Benchmark for K2LaCl5 (Pnma)

Density: calculated: r2SCAN+rVV10 2.99 g/cm³ | experiment: 2.89 g/cm³ (Y2HfS5 type)
Volume: calculated: r2SCAN+rVV10 27.4 Å³/atom | experiment: 28.29 Å³/atom (293 K, diffraction)